Computed values

## Sn2Ga3Ca3GeH3 (space group R3, no. 146)
DFT-PBEsol results
theoretical band gap: 0.34 eV

## zinc-blende AlAs (space group F-43m, no. 216), under 1 GPa
GW (G0W0 from PBEsol) results
theoretical band gap: 1.96 eV
experiment: AlAs (F-43m) at ambient pressure: band gap = 2.17 eV (indirect, approximate)

## w-BN (space group P63mc)
GW (G0W0 from PBE) results
theoretical band gap: 6.72 eV
experiment: BN (phase not stated): band gap = 6.0 eV (indirect)

## CuRhRuNb (space group P4mm, no. 99)
vdW-DF2 results
theoretical band gap: 0.00 eV

## MgNaAs (space group P4/nmm, no. 129), (001)-plane biaxial strain: +1%
TASK results
theoretical band gap: 3.09 eV

## rock-salt NaCl (space group Fm-3m, no. 225), under 2 GPa
GW (G0W0 from PBE) results
theoretical band gap: 8.33 eV
experiment: NaCl (Fm-3m) at ambient pressure: band gap = 9.0 eV

## rutile-type MgH2, uniaxial [110] strain of +1%
PBE0 results
theoretical band gap: 5.55 eV

## PdSr (space group Cmcm, no. 63)
WC results
theoretical band gap: 0.00 eV

## ZB InP, (001)-plane biaxial strain: -0.5%
GW (G0W0 from PBE) results
theoretical band gap: 1.18 eV
experiment: unstrained InP (F-43m): band gap = 1.34 eV (298 K)

## GaB2N2P (space group P3m1, no. 156)
r²SCAN+SOC results
theoretical band gap: 0.98 eV

## pyrite-type MgTe2 (space group Pa-3)
DFT-HSE06 results
theoretical band gap: 1.75 eV

## B4 ZnO, (0001) in-plane biaxial strain of +1%, no out-of-plane cell relaxation
HSE06@PBE results
theoretical band gap: 2.54 eV
experiment: unstrained ZnO (P63mc): band gap = 3.2 eV (bulk)

## AlBAs2 (space group P-4m2, no. 115), (001)-plane biaxial strain: +1%
HSE06@PBE results
theoretical band gap: 1.37 eV

## zinc-blende GaP (space group F-43m), -3% biaxial strain in the (111) plane, other dimensions held
DFT-HSE06 results
theoretical band gap: 2.00 eV
experiment: unstrained GaP (zincblende, F-43m): band gap = 2.25 eV (300 K)

## AlGaN2 (space group R3m, no. 160), under 1.5 GPa
DFT-PBEsol results
theoretical band gap: 2.72 eV

## GaInP2 (space group P3m1, no. 156), uniaxial [0001] strain of +3.6%
LAK results
theoretical band gap: 1.11 eV
experiment: unstrained Ga0.5In0.5P (alloy, F-43m): band gap = 1.85 eV (direct)

## B2 RbBr, in the CsBr lattice
PBE0 results
theoretical band gap: 5.58 eV
experiment: unstrained RbBr (rock salt, Fm-3m): band gap = 7.2 eV (mostly low-temperature values)

## wurtzite AlP (space group P63mc, no. 186)
HSE06@PBE results
theoretical band gap: 2.68 eV
experiment: AlP (zincblende, F-43m): band gap = 2.49 eV (0 K, indirect)

## zinc-blende ZnSe (space group F-43m, no. 216)
GW (G0W0 from PBE) results
theoretical band gap: 2.40 eV
experiment: band gap = 2.82 eV (zincblende, direct)

## rock-salt LaTe (space group Fm-3m, no. 225), under 1.5 GPa
DFT-PBE results
theoretical band gap: 0.00 eV
experiment: LaTe (NaCl type, Fm-3m) at ambient pressure: band gap = 0 eV (a metal, no gap)

## rock-salt MgS (space group Fm-3m, no. 225), under 10 GPa
revTPSS results
theoretical band gap: 3.24 eV

## MoWTaAs3 (space group P3m1, no. 156)
DFT-PBEsol results
theoretical band gap: 0.00 eV

## alpha-rhombohedral B, (10-10)-plane biaxial strain: -2.4%
HSE06@PBE results
theoretical band gap: 1.82 eV
experiment: unstrained B (phase not stated): band gap = 1.5 eV (approximate)

## Ga2BP3 (space group P3m1)
GW (G0W0 from PBE) results
theoretical band gap: 1.54 eV

## wurtzite ZnS (space group P63mc), +3% biaxial strain in the (0001) plane
WC results
theoretical band gap: 1.93 eV
experiment: unstrained ZnS (2H, P63mc): band gap = 3.91 eV (2 K, gap at Gamma)

## RuZr2N (space group P63/mmc, no. 194)
DFT (LDA) results
theoretical band gap: 0.00 eV

## NaCsS (space group P4/nmm, no. 129)
DFT-PBEsol results
theoretical band gap: 2.53 eV

## Mg2SrAs2 (space group P-3m1, no. 164), in the SrCd2As2 lattice
PW91 results
theoretical band gap: 1.30 eV

## B2AsBi (space group P-4m2, no. 115)
rSCAN results
theoretical band gap: 0.45 eV

## ScBO3 (space group R-3c), on the lattice of LuBO3
DFT-r2SCAN results
theoretical band gap: 4.27 eV

## alpha-Zr2N2S
DFT (LDA) results
theoretical band gap: 0.51 eV
experiment: Zr2N2S (P63/mmc): optical gap = 2.9 eV (film, nanostructure, 99 nm, ellipsometry)

## AuK3O (space group Pm-3m, no. 221), (001)-plane biaxial strain: -0.5%
DFT-PBEsol results
theoretical band gap: 0.45 eV